Simulation summary

Task: estimate the DFT-PBE result for tetragonal Sn₅STe₄ (I4/mmm).
Answer: length of lattice vector a 4.470 Å, lattice constant c 31.46 Å, crystal density 6.003 g/cm³ and mean nearest-neighbour (NN) spacing 3.068 Å

Task: estimate the EAM (force field) result for WMo2 (Fmmm) (-2% uniaxial strain along [010]).
Answer: energy relative to the unstrained structure 6.835 meV atom⁻¹ and uniaxial stress σ (positive in tension) -6.904 GPa

Q: What does DFT-PBE give for CaCl2-type CaBr₂ (+0.5% strain applied along the [010] axis)?
A: The V/N is 33.7 Å³/atom.
Experimentally, unstrained CaBr2 (Pnnm) has a volume of 32.74 Å³/atom (diffraction).

Task: estimate the DFT (r2SCAN) result for elpasolite Cs₂LiLaCl₆ (Fm3̄m) (remark: doubtful).
Answer: reciprocal of the direction-averaged inverse hole effective mass 1.875 m0

Task: estimate the LAK result for Al4TeSeS2 (P3m1) (at 6 GPa).
Answer: reciprocal of the direction-averaged inverse hole effective mass 0.297 m0

Task: estimate the MACE-MPA-0 (machine-learned potential) result for tetragonal IrPtCoAl₃ (P4mm) (remark: doubtful: it relaxed to a cell whose proportions differ from the given one's by over 8%).
Answer: V/N 13.3 Å³/atom

Q: What does DFT (r2SCAN) give for Sc4In3YN8 (Pm) (-1.6% biaxial strain in the (001) plane)?
A: The reciprocal of the direction-averaged inverse hole effective mass is 0.618 m0, the energy relative to the unstrained structure is 9.410 meV atom⁻¹ and the average of the two in-plane principal stresses (tension taken as positive) is -7.506 GPa.

Task: estimate the DFT-PBE result for zinc blende ZnS (F4̄3m) (under biaxial strain of -2% in the (001) plane).
Answer: calculated direct band gap 2.367 eV
Experimentally, unstrained ZnS (cubic, F-43m) has a band gap of 3.68 eV (298 K).